Calculated properties

zircon-type HfSiO₄
functional: LDA
E_f: -3.63 eV per atom
lab value: formation enthalpy = -2050.6 kJ/mol, or -3.5422 eV/atom (hafnon (zircon structure), 298 K, drop solution calorimetry)

zirconium tantalum carbide ZrTa₂C₃ (P3̄m1, No. 164)
functional: LDA
remark: doubtful: it includes the strain energy of another functional's geometry
E_f: -0.78 eV per atom

In₃GaAsN₃ (Pm, No. 6)
functional: PET-MAD-S 1.6 (machine-learned potential)
E_f: -0.05 eV per atom

CdGa₄As₄Se (R3m, No. 160)
functional: PBE+D3(BJ)
remark: doubtful: it includes the strain energy of another functional's geometry
E_f: -0.34 eV per atom

Pb2RuSnO6 (I4/m)
functional: MACE-MPA-0 (machine-learned potential)
E_f: -1.28 eV per atom

Pd₂GeSi (P2₁/m, No. 11)
functional: LDA
remark: doubtful: it includes the strain energy of another functional's geometry
E_f: -0.54 eV per atom

Sn₃STe₂ (P3̄m1, No. 164)
functional: PBEsol
E_f: -0.34 eV per atom

cobalt copper cadmium nitride Co₃Cu₃Cd₂N₂ (P4̄m2, No. 115)
functional: PBE
E_f: 0.18 eV per atom

SnSi₂CGe₂ (Cm, No. 8)
functional: rSCAN
remark: doubtful: it includes the strain energy of another functional's geometry
E_f: 0.36 eV per atom

Li5Al4 (P-3m1)
functional: PBE+D3(BJ)
remark: doubtful: it includes the strain energy of another functional's geometry
E_f: -0.21 eV per atom

titanium oxide Ti₃O₂ (R3̄c, No. 167)
functional: PBE+D2
remark: doubtful: it includes the strain energy of another functional's geometry
E_f: -2.14 eV per atom

hexagonal LaCl₃
functional: r2SCAN+D3(BJ)-ATM
E_f: -2.86 eV per atom
lab value: formation enthalpy = -1071 kJ/mol, or -2.774 eV/atom (298 K, evaluated from experimental literature data)

cadmium nickel oxide CdNi₂O₄ (Fd3̄m, No. 227)
functional: PBEsol
E_f: -0.89 eV per atom

Td-WTe₂, 2D form, 1 layer
functional: PET-MAD-S 1.6 (machine-learned potential)
remark: doubtful: it includes the strain energy of another functional's geometry
E_f: -0.10 eV per atom

ZrTi₃SO₇ (Cm, No. 8)
functional: SevenNet-0+D3(BJ) (machine-learned potential)
E_f: -2.83 eV per atom

SnGe₃S₄Se₄, 2D form
functional: PET-MAD-S 1.6 (machine-learned potential)
E_f: -0.23 eV per atom

Ni3CuAuAg3Sn4 (P2/m)
functional: r2SCAN
remark: doubtful: it includes the strain energy of another functional's geometry
E_f: 0.04 eV per atom

SrPbZrTiO₆ (Pmm2, No. 25)
functional: PBE
E_f: -2.82 eV per atom

zinc-blende CdTe
functional: SCAN
remark: doubtful: it includes the strain energy of another functional's geometry
E_f: -0.48 eV per atom
lab value: formation enthalpy = -0.499 eV/atom

YSeH (P6̄m2, No. 187)
functional: PW91
E_f: -1.48 eV per atom

Al₆P₃Sb₂As (C2, No. 5)
functional: r2SCAN+D3(BJ)
remark: doubtful: it includes the strain energy of another functional's geometry
E_f: -0.48 eV per atom

cadmium zinc vanadium oxide CdZnV₂O₇ (C2, No. 5)
functional: PBE
E_f: -1.99 eV per atom

iron aluminum boride FeAl₂B₆ (R3̄m, No. 166)
functional: SevenNet-0 (machine-learned potential)
E_f: -0.16 eV per atom

indium aluminum arsenide InAl₂As₃ (Imm2, No. 44)
functional: SCAN
remark: doubtful: it includes the strain energy of another functional's geometry
E_f: -0.50 eV per atom